{"compound": "Pt₂PdTa₃", "space_group": "P4/mmm, no. 123", "method": "DFT (r2SCAN)", "enthalpy of formation [eV per atom]": -0.55}
{"compound": "MnS", "space_group": "R-3m", "method": "r²SCAN+rVV10", "electron effective mass m* [m_e]": 1.34}
{"compound": "GaLa₂Te", "space_group": "R-3m, no. 166", "method": "DFT (r2SCAN)", "average volume per atom [Å^3/atom]": 33.0}
{"compound": "SrS₃ (strontium trisulfide)", "space_group": "P-42₁m, no. 113", "method": "hybrid DFT (HSE06)", "c33 [GPa]": 69.65, "c44 [GPa]": 20.56, "polycrystalline Poisson's ratio ν (Hill average)": 0.248, "isotropic aggregate VP [km/s]": 4.610, "transverse sound velocity vt of the polycrystalline aggregate [km/s]": 2.669, "Debye temperature from elastic constants [K]": 312.3}
{"compound": "CaK2I4", "space_group": "C2/m", "method": "evGW0@r²SCAN", "calculated lowest direct bandgap [eV]": 6.271}
{"compound": "NiCo₄WSi₉", "space_group": "R3m, no. 160", "method": "DFT (r2SCAN)", "density of states N(E) averaged over approximately EF ± 0.4 eV [states/eV per atom]": 0.304}
{"compound": "Rh₄Zr₄SbAs₃", "space_group": "P-43m, no. 215", "method": "PET-OMAD-S (machine-learned potential)", "average volume per atom [Å^3/atom]": 18.8}
{"compound": "MoW₂ZrSe₃S₅", "space_group": "Pm, no. 6", "method": "optB88-vdW", "density of states N(E) averaged over approximately EF ± 0.4 eV [states/eV per atom]": 0.299}
{"compound": "CdPd₂Y₃", "space_group": "P4/mmm, no. 123", "method": "DFT (r2SCAN)", "density of states N(E) averaged over approximately EF ± 0.2 eV [states/eV per atom]": 0.614}
{"compound": "XeC2O4F2", "space_group": "C2/m", "method": "r²SCAN+D3(BJ)", "remark": "doubtful", "harmonic average of the effective mass of holes over crystal directions [m_e]": 4.998}
{"compound": "AlGa₂P₃", "space_group": "F222, no. 22", "method": "hybrid DFT (HSE06)", "calculated Eg [eV]": 0.00}
{"compound": "Mo₅Ta₃", "space_group": "Imm2, no. 44", "method": "DFT (PBEsol)", "Debye temperature from elastic constants [K]": 379.0}
{"compound": "FeY₂C", "space_group": "Immm, no. 71", "method": "PBEsol+SOC", "density of states N(E) averaged over approximately EF ± 0.2 eV [states/eV per atom]": 0.808, "largest atomic spin magnetic moment [μB]": 0.860, "maximum absolute local orbital moment [μB]": 0.015}
{"compound": "rutile tin dioxide", "observed": "volume = 11.91 Å³/atom (diffraction)", "method": "DFT (PBEsol)", "average volume per atom [Å^3/atom]": 12.2}
{"compound": "Xe (xenon)", "space_group": "P6₃/mmc, no. 194", "system": "pressure: 4 GPa", "observed": "Xe (Fm-3m) at ambient pressure: band gap = 9.3 eV (exciton series limit in absorption and reflection)", "method": "LDA (VWN)", "calculated lowest direct bandgap [eV]": 6.013}
{"compound": "Ga2S3", "space_group": "I41md", "observed": "Ga2S3 (Cc): volume = 21.34 Å³/atom (294 K, diffraction)", "method": "DFT (r2SCAN)", "average volume per atom [Å^3/atom]": 24.4}
{"compound": "CoScBC", "space_group": "Pmc2₁, no. 26", "method": "DFT-LDA", "remark": "doubtful: it includes the strain energy of another functional's geometry", "enthalpy of formation [eV per atom]": -0.40}
{"compound": "Co2Sn3", "space_group": "P-4c2", "system": "-2% biaxial strain in the (001) plane", "method": "DFT (PBEsol)", "cell parameter a [Å]": 5.908, "lattice parameter c [Å]": 9.825, "mass per unit volume [g/cc]": 9.180, "⟨dNN⟩ [Å]": 2.508, "minimum distance from Co to its nearest neighbors [Å]": 2.501, "maximum distance from Co to its first-shell neighbors [Å]": 2.621}
{"compound": "IrSb", "space_group": "P63mc", "method": "DFT (PBEsol)", "enthalpy of formation [eV per atom]": 0.33}
{"compound": "PdV₂", "space_group": "Cmmm, no. 65", "method": "DFT (PBEsol)", "enthalpy of formation [eV per atom]": -0.08}
{"compound": "Cu₃Pd₂Co₂", "space_group": "Imm2, no. 44", "system": "under uniaxial strain of +1% in the [100] direction", "method": "DFT (r2SCAN)", "net magnetic moment μ [μB/atom]": 0.63}
{"compound": "Ge₃Se₄", "space_group": "C2/m, no. 12", "system": "under biaxial strain of -1.6% in the (010) plane", "method": "MACE-MPA-0 (machine-learned potential)", "E(ε) − E(0) [meV atom⁻¹]": 2.677, "average in-plane stress (σxx + σyy)/2 (tensile > 0) [GPa]": -1.158}
{"compound": "In3GaAl4SbAs7", "space_group": "Pm", "method": "hybrid DFT (HSE06)", "minimum distance from As to its nearest neighbors [Å]": 2.446, "maximum distance from As to its first-shell neighbors [Å]": 2.646}
{"compound": "Hg₃PbSTe₃", "space_group": "Pmm2, no. 25", "method": "DFT (PBEsol)", "calculated lowest direct bandgap [eV]": 0.712}